Within r2SCAN, BaNb2CO3 (space group #139) is found to have a shear modulus of 90 GPa and a tensile modulus of 230 GPa. half-Heusler TiNiSn (space group F-43m) was studied in r2SCAN, where its atomic volume equals 17.2 Å3/atom. In experiments on TiNiSn (F-43m), the volume is 17.44 Å³/atom (diffraction). HgIn2SnP4 (space group I-42m) was studied in r2SCAN+rVV10, where its density equals 5.52 g/cm³ and its cohesive energy of the solid equals 3.14 eV/atom. LaMnTi2O6 (space group Pmc21) was studied in r2SCAN, where its net spin moment equals 0.00 μB per atom. Within r2SCAN, the (101) surface of VMo2Si6 (space group Immm) is found to have a work function Φ of 4.49 eV. Within RPBE, the (100) OsNb3Mo2Te8 surface (space group #1) (slab: large) (remark: relaxed again to a volume 9% larger than its try's) is found to have a H adsorption energy (RPBE) of 0.15 eV, a S adsorption energy (RPBE) of -0.51 eV and a DFT-RPBE ΔΔE_ads(H − S) of 0.66 eV. PbSnS2 (space group #14) was studied in HSE06+D3, where its calculated smallest direct gap equals 1.43 eV, its calculated band gap with SOC equals 1.15 eV, its density equals 6.77 g/cm³ and its energy above the convex hull of competing phases equals 10 meV/atom. Experiment gives PbSnS2 (Pnma) an optical gap of 1.05 eV. Experiment gives PbSnS2 (teallite, GeS type, Pnma) a density of 6.501 g/cm³ (298 K, X-ray diffraction). RaSe3S4 (space group #143) was studied in HSE06, where its calculated smallest direct gap equals 2.27 eV. Gd4Cr4SiO20 (space group I41/amd) was studied in r2SCAN (remark: the magnetic order is undecided), where its net spin moment equals 0.00 μB per atom. Within HSE06, Ga2TiS4 (space group #156) is found to have a net spin moment of 0.00 μB per atom. HgTe4 (space group #152) was studied in r2SCAN+rVV10, where its net spin moment equals 0.00 μB per atom. LiBaGa2AlN4 (space group #87) was studied in r2SCAN+U, at the ground state's structure, where its Ce(III) 5d level depth below E_C (est.) equals 0.64 eV. Within RPBE, the (001) surface of Rb4Fe16GeAsTe14 (space group Cm) (slab: large) is found to have an adsorption energy of COOH calculated with the RPBE functional of -0.27 eV, an adsorption energy of HCOO calculated with the RPBE functional of -0.57 eV and a difference in adsorption energies ΔΔE_ads(COOH − HCOO) at the RPBE level of 0.30 eV. Within r2SCAN, Mg2Cu3Si (space group P4132) is found to have an atomic volume of 14.0 Å3/atom. The (110) surface of AsS3 (space group I213) was studied in r2SCAN+rVV10, where its surface energy γ equals 0.46 J m⁻². Ni3InC (space group #63) was studied in r2SCAN, where its E_form equals 0.03 eV/atom. Cd12Zn3InNTe15 (space group #160) was studied in HSE06, where its calculated bandgap energy equals 1.16 eV. Y23CuAl8O48 (space group #6) was studied in r2SCAN, where its shear modulus equals 66 GPa and its tensile modulus equals 173 GPa. Ta7WGe16 (space group #16) was studied in r2SCAN, where its density equals 11.18 g/cm³, its energy above the convex hull of competing phases equals 106 meV/atom and its DOS at E_F equals 0.31 per eV per atom. YCr7Sn8TaAs7O48 (space group #35) was studied in r2SCAN+U, where its K_0 equals 216 GPa. Within r2SCAN, HfZr3O8 (space group #111) is found to have an E_form of -3.73 eV/atom. Within r2SCAN, the (001) surface of PbZrO3 (space group Pbam) is found to have an E_vac − E_VBM of 5.51 eV. Within r2SCANh, Sr23CePoTe7O48 (space group #2) is found to have a calculated bandgap energy of 1.54 eV. Within r2SCAN+rVV10, Mg2HfSn2Se8 (space group #12) is found to have a density of 5.64 g/cm³, an energy above the convex hull of competing phases of 37 meV/atom and a cohesive energy of the solid of 3.97 eV/atom.